First-principles data

Calculations on HfZr2Ti2N5 (space group #160) ((0001) biaxial strain, ε = +0.8%) with r2SCAN yield a volume of 11.1 Å³ per atom.
Calculations on Nb3AsP2 (space group #5) with PBEsol yield a volume of 16.1 Å³ per atom.
Calculations on HfTaNbC3 (space group #164) (P-3m1 chemical order, 0% hetero-pairs) with PBE yield a volume of 11.6 Å³ per atom.
Calculations on tungsten phosphide (space group #187) with WC yield a volume of 14.4 Å³ per atom. Experiment gives WP (Pnma) a volume of 14.39 Å³/atom (diffraction).
Calculations on cobalt monogermanide (space group #62) with PET-OMat-S (machine-learned potential) yield a volume of 13.3 Å³ per atom.
Calculations on CrMoC2 (space group #123) with PBE yield a volume of 9.7 Å³ per atom.
Calculations on WMo (space group Cmme) (-0.8% biaxial strain in the (001) plane) with LDA yield a volume of 15.2 Å³ per atom.
With PET-OMat-S (machine-learned potential), we obtain for PbHfNSb (space group #156) a volume of 24.1 Å³ per atom.
Calculations on Eu2Mn2RuGe5 (space group #72) with PBE+U yield a volume of 19.0 Å³ per atom.
With PW91, we obtain for VNbCB (space group #160) (+2% uniaxial strain parallel to [0001]) a volume of 10.8 Å³ per atom.
Calculations on NbMoN2 (space group P-3m1) (+3% biaxial strain in the (0001) plane) with PBEsol yield a volume of 10.5 Å³ per atom.
Calculations on lutetium (space group #194) (at 2 GPa) with PBEsol yield a volume of 26.6 Å³ per atom. In the lab, Lu (P63/mmc) at ambient pressure shows a volume of 29.69 Å³/atom (diffraction).
Calculations on InGa3Se4 (space group #156) with PBE+D3(BJ) yield a volume of 25.6 Å³ per atom.
Calculations on NbNiCu2 (space group #216) with PBE yield a volume of 13.2 Å³ per atom.
With PET-OMat-S (machine-learned potential), we obtain for B2 TaW a volume of 17.1 Å³ per atom.
With SCAN, we obtain for rock-salt NbC (space group Fm-3m) a volume of 11.2 Å³ per atom. As measured, it has a volume of 11.16 Å³/atom (diffraction).
Calculations on SiSn (space group R3m) with PET-OMAD-S (machine-learned potential) yield a volume of 26.9 Å³ per atom.
With r2SCAN+rVV10, we obtain for tetragonal LaOBiS2 a volume of 22.7 Å³ per atom.
With PBEsol, we obtain for LaNbSe4 (space group #115) a volume of 25.0 Å³ per atom.
Calculations on rock-salt YSb (space group Fm-3m) with PBE yield a volume of 29.8 Å³ per atom. Experiment gives it a volume of 29.28 Å³/atom (diffraction).
With PBEsol, we obtain for Sc2InGaO6 (space group R3) (-3.6% biaxial strain in the (0001) plane) a volume of 11.0 Å³ per atom.
Calculations on TiSiC2 (space group P3m1) (at 3 GPa) with PBE yield a volume of 11.6 Å³ per atom.
With PBE, we obtain for GeSi4C4Sn (space group R3m) a volume of 13.3 Å³ per atom.
Calculations on ReZn (space group #221) with rSCAN yield a volume of 13.7 Å³ per atom.